| Crystal | Symmetry | System | Functional | Remark | Result | experimental value |
|---|---|---|---|---|---|---|
| HfRuSi | P-62m, hexagonal | - | N12-SX | - | calculated band gap 0.00 eV | - |
| Ti5Al | Cmmm | - | rSCAN | doubtful: the average over energy may be far from the value at the Fermi level itself, and can even change the other way | density of states within about 0.2 eV of the Fermi level 1.202 states/eV per atom | - |
| LuVO3 | Pnma | at 15 GPa | PBEsol | - | density of states within about 0.4 eV of the Fermi level 0.455 states/eV per atom; spin polarisation near the Fermi level 93.99 %; largest spin moment on one atom 1.753 μB | LuVO3 (Pnma) at ambient pressure: ordered moment = 1.2 μB (single crystal, for V, single-crystal neutron diffraction and spherical neutron polarimetry) |
| CoGeSr2 | R3m, rhombohedral | +2% uniaxial strain along [0001], other dimensions held | PBEsol+SOC | - | density of states within about 0.2 eV of the Fermi level 1.020 states/eV per atom; energy relative to the unstrained cell 1.327 meV/atom; uniaxial stress, positive in tension 0.713 GPa | - |
| AuCuIn2Pd6 | P-1, triclinic | +1.6% biaxial strain in the (001) plane | r2SCAN | - | calculated band gap 0.00 eV | - |
| AlCOY | R-3m, rhombohedral | -0.8% uniaxial strain along [11-20] | SevenNet-l3i5 (machine-learned potential) | - | volume 13.5 Å³/atom | - |
| Cl6KNa2Y | R3, rhombohedral | +1.5% biaxial strain in the (0001) plane | HSE06 | - | calculated band gap 6.75 eV | - |
| C3H7NO2Se | P2_12_12_1, orthorhombic | on the lattice of C3H7NO2S | HSE12s | - | calculated smallest direct gap 5.632 eV | - |
| BrNTi | R-3m, rhombohedral | -0.75% biaxial strain in the (0001) plane | GW (G0W0@HSE06) | - | calculated band gap 1.76 eV | - |
| C10H6Br2AgAt4N2 | P-1 | at 1 GPa | r2SCAN+D3(BJ) | - | lattice constant a 6.643 Å; lattice constant b 8.668 Å; lattice constant c 8.598 Å; density 4.750 g/cm³; mean distance to the nearest neighbour 1.494 Å; mean distance from the At site to its first shell of neighbours 2.205 Å | - |
| Fe2MgNb | Fm-3m, cubic | - | AM05 | - | formation energy 0.10 eV/atom | - |
| Ba2O9SrTi3 | Cm, monoclinic | - | SevenNet-l3i5 (machine-learned potential) | - | shear modulus (Hill average) 36.18 GPa; Young's modulus (Hill average) 97.08 GPa; Poisson's ratio (Hill average) 0.342; longitudinal speed of sound in a polycrystal 5.239 km/s; transverse speed of sound in a polycrystal 2.570 km/s; elastic Debye temperature 364.2 K | - |